Calculated properties

- 3R-MoSSe (space group R3m): HSE calculated bandgap energy 1.18 eV; vs lab value: MoSSe (P3m1): optical gap = 1.78 eV (film, 1 layer, 0 K, photoluminescence of the neutral exciton)
- Nb6BC3 (space group C2, #5), neutral V_C (next to 1 B), 30-atom supercell, referenced to the pure elements: GGA-PBEsol formation enthalpy 1.21 eV
- FeAsS (space group P21/c), (010) surface, 14.0 Å film: GGA-PBE (remark: doubtful) ionization potential (IP) 4.69 eV
- Li2TaNbO6 (space group R3, #146), Ni_Li (site 1 of 2), 1/8 substitution: GGA-PBEsol ΔE_sub 4.14 eV
- ordered Sb2Se1.5Te1.5 (110) (space group P-1, #2), d_slab = 14.0 Å: r2SCAN+rVV10 E_vac − E_CBM 4.50 eV
- ordered MnSe0.5Te0.5 (space group R3m, #160): GGA-PBEsol (remark: not the ground state) calculated bandgap energy 0.00 eV; vs lab value: MnSe0.5Te0.5 (alloy, P63mc): band gap = 2.7 eV (film, UV-visible optical transmission)
- MgCu (space group P4mm), (110) surface, 6.6 Å film: r²SCAN (remark: doubtful) D(E) averaged from about 0.2 eV below to about 0.2 eV above EF 0.426 states/eV per atom
- LaC2, slab cut parallel to the (001) plane, thickness t ≈ 13 Å: PBE+D3(BJ) workfunction 3.92 eV